Simulation summary

PET-OMat-S+D3(BJ) (machine-learned potential) predicts that HfTiO4 (P2_1) (-1.5% biaxial strain in the (001) plane) has an atomic volume of 10.4 Å³ per atom. PET-OMAD-S (machine-learned potential) gives GeW2 (I4/mmm) an atomic volume of 15.1 Å³ per atom. GGA-PBEsol predicts that ZnO (R3m) has an atomic volume of 11.8 Å³ per atom. Measurements on ZnO (P63mc) find a volume of 11.90 Å³/atom (293 K, diffraction). MACE-MPA-0 (machine-learned potential) predicts that Sr2TiSnO6 (Fm-3m) (at 3 GPa) has an atomic volume of 12.8 Å³ per atom.